First-principles data

r2SCAN predicts that ScPt2Zn (Fm-3m, #225) has a cell volume per atom of 16 Å³/atom.

vdW-DF-cx predicts that InNbO3 (R-3, #148) has a cell volume per atom of 17 Å³/atom.

r2SCAN gives ilmenite-type zinc metagermanate a cell volume per atom of 10 Å³/atom.

r2SCAN+rVV10 gives Mn3SeS2 (Immm, #71) a cell volume per atom of 18 Å³/atom.

r2SCAN gives LiMgSb (P63mc, #186) a cell volume per atom of 24 Å³/atom.

r2SCAN predicts that Cs2Cd6As5 (I4/mmm) has a cell volume per atom of 29 Å³/atom.

r2SCAN predicts that Na6Mg2Bi3Sb4 (P4/nmm, #129) has a cell volume per atom of 28 Å³/atom.

r2SCAN+rVV10 predicts that tungsten tetrachloride oxide (I4, #79) has a cell volume per atom of 23 Å³/atom. In experiments on it, the volume is 23.94 Å³/atom (diffraction).

r2SCAN predicts that indium trifluoride (Imma, #74) has a cell volume per atom of 16 Å³/atom. Experimentally, InF3 (R-3c) has a volume of 15.19 Å³/atom (diffraction).

r2SCAN predicts that Ti5Si3C (P63/mcm, #193) has a cell volume per atom of 14 Å³/atom.

r2SCAN gives TlGe2IBr4 (I4/mcm, #140) a cell volume per atom of 34 Å³/atom.

r2SCAN+rVV10 gives Li3InO3 (P-31m, #162) a cell volume per atom of 10 Å³/atom. When Li3InO3 (P-3c1) is measured, the volume is 9.91 Å³/atom (diffraction).

r2SCAN gives Zr5Co3Ni (I4mm, #107) a cell volume per atom of 17 Å³/atom.

r2SCAN predicts that zinc squarate (I-4, #82) has a cell volume per atom of 12 Å³/atom.

r2SCAN+rVV10 gives NaPbSbS3 (Cm, #8) a cell volume per atom of 24 Å³/atom.

r2SCAN predicts that Zr5Pb3O (P63/mcm, #193) has a cell volume per atom of 20 Å³/atom.